orthorhombic GeSi₂O₆ (No. 21), ε_[010] = +2%, uniaxial
functional: PBE
atomic volume: 15.0 Å³ per atom

PtMn (P4/mmm), at 10 GPa, started as Cmmm
functional: MACE-MPA-0 (machine-learned potential)
ΔH relative to the CsCl structure type: -26.51 meV atom⁻¹

GaTe, two-dimensional (2D) nanosheet, biaxial strain ε_∥ = +1.5%
functional: PBE
frequency of the lowest Γ-point optical mode (negative values denote imaginary frequencies): 43.22 1/cm

cubic ordered Sn₀.₁₂₅Si₀.₈₇₅ (No. 215), (001) in-plane biaxial strain of +1%, no out-of-plane cell relaxation
functional: LDA
frequency of the lowest Γ-point optical mode (negative values denote imaginary frequencies): 95.94 1/cm

trigonal RhCo₄Ni (No. 156)
functional: PET-OMat-S (machine-learned potential)
remark: without LO-TO splitting
highest Γ-point phonon frequency: 265 1/cm

monoclinic ZnAl₆SiN₈ (No. 6)
functional: PBE
frequency of the lowest Γ-point optical mode (negative values denote imaginary frequencies): 166.2 1/cm
average ε_∞: 4.744

trigonal ordered W₀.₅Mo₀.₅N (No. 156), +1.5% equibiaxial strain in (10-10)
functional: PBE
remark: doubtful: the average over energy may be far from the value at the Fermi level itself, and can even change the other way
density of states within about 0.2 eV of the Fermi energy: 0.697 states/eV per atom

monoclinic ScGaO₃ (No. 12)
functional: PBEsol
atomic volume: 11.7 Å³ per atom

fluorite MgF₂
functional: vdW-DF-cx
remark: without LO-TO splitting
highest Γ-point phonon frequency: 395 1/cm
expt.: MgF2 (rutile, P42/mnm): highest zone-centre phonon = 511.2 cm⁻¹ (single crystal, 300 K, Raman spectroscopy)

triclinic Mg₄SSeTe₂ (No. 1)
functional: PBEsol
E_f: -1.04 eV/atom

Sc2GaAlO6 (P-6m2), -1% biaxial strain in the (0001) plane
functional: r²SCAN
average electron effective mass: 0.61 m_e

MoVS3Te, sheet, +1.2% biaxial strain in its plane
functional: PBEsol
mean nearest-neighbour (NN) spacing: 2.413 Å
thickness d from the bottommost to the topmost atom: 3.365 Å
smallest first-neighbour distance of tellurium: 2.694 Å
distance from Te to its farthest first-shell neighbor: 2.705 Å

AlGe2TaO6 (Fm-3m)
functional: PBE
average electron effective mass: 0.28 m_e

rock-salt ScS (No. 225)
functional: LDA
incompressibility: 119 GPa

ZrS2, sheet, +2.4% uniaxial strain in its plane, at right angles to a shortest lattice vector
functional: PBEsol
mean nearest-neighbour (NN) spacing: 2.551 Å
thickness d from the bottommost to the topmost atom: 2.864 Å
smallest first-neighbour distance of sulfur: 2.551 Å
distance from S to its farthest first-shell neighbor: 2.571 Å
in-plane strain perpendicular to the loading direction: -0.412 %

fluorite TiO₂ (No. 225)
functional: HSE06
calculated direct band gap: 3.331 eV
expt.: TiO2 (anatase, I41/amd): smallest direct gap = 3.5 eV

cubic perovskite SrNbO₃ (No. 221)
functional: PBEsol
atomic volume: 13.0 Å³ per atom
expt.: SrNbO3 (Pnma): volume = 13.07 Å³/atom (diffraction)

rock-salt CsCl (No. 225), ε_[111] = -0.5%, uniaxial
functional: PBEsol
strain-induced change in total energy: 0.051 meV atom⁻¹
longitudinal stress in uniaxial tension (+) or compression (−): -0.051 GPa

orthorhombic ordered Ge₀.₅Si₀.₅O₂ (No. 65)
functional: LDA
calculated band gap E_g: 3.22 eV

orthorhombic In₂AlN₃ (No. 71)
functional: PET-MAD-S 1.6 (machine-learned potential)
incompressibility: 208 GPa

tetragonal ordered PbS₀.₅Se₀.₅ (No. 123), ε_[001] = -2%, uniaxial
functional: MACE-MPA-0 (machine-learned potential)
atomic volume: 28.4 Å³ per atom

rhombohedral Hf₃V₂N₅ (No. 166), +3% equibiaxial strain in (0001)
functional: rev-vdW-DF2
calculated band gap E_g: 0.00 eV

Ni2CuSn (Ama2), +2.4% biaxial strain in the (001) plane
functional: PBEsol
density of states within about 0.2 eV of the Fermi energy: 0.604 states/eV per atom
strain-induced change in total energy: 11.85 meV atom⁻¹
direction-averaged in-plane stress σ_ip (positive for tension): 6.141 GPa

rhombohedral GaAl₆P₇ (No. 160), ε_[1-100] = +1%, uniaxial
functional: GFN1-xTB (tight binding)
atomic volume: 21.7 Å³ per atom

hcp Pt
functional: rSCAN
atomic volume: 15.5 Å³ per atom
expt.: Pt (Fm-3m): volume = 15.08 Å³/atom (diffraction)

triclinic SiPCl (No. 1), +1.6% strain along the [001] axis, no transverse cell relaxation
functional: GLLB-SC
harmonic average of the effective mass of holes over crystal directions: 0.528 m_e

4H-GeC
functional: PBEsol
remark: without LO-TO splitting
highest Γ-point phonon frequency: 768 1/cm

monoclinic WPt₆Al₆ (No. 8)
functional: PBEsol
smallest first-neighbour distance of tungsten: 2.621 Å
distance from W to its farthest first-shell neighbor: 3.402 Å

monoclinic ordered InSb₀.₅As₀.₅ (No. 8), Cm ordered phase
functional: PBE+D3(BJ)
calculated band gap E_g: 0.00 eV
expt.: InSb0.5As0.5 (alloy, zinc blende, F-43m): band gap = 0.11 eV (film, 5 K, magneto-infrared transmission)

monoclinic H₂YGaO₄ (No. 6), -3% equibiaxial strain in (001)
functional: GW (G₀W₀@PBE)
calculated band gap E_g: 5.24 eV

orthorhombic AlNbO₄ (No. 60), +2.4% equibiaxial strain in (001)
functional: r²SCAN
frequency of the lowest Γ-point optical mode (negative values denote imaginary frequencies): 79.13 1/cm
average ε_∞: 5.036
polarization-averaged long-wavelength refractive index: 2.244

trigonal HfPtSe₄ (No. 164)
functional: rev-vdW-DF2
atomic volume: 23.2 Å³ per atom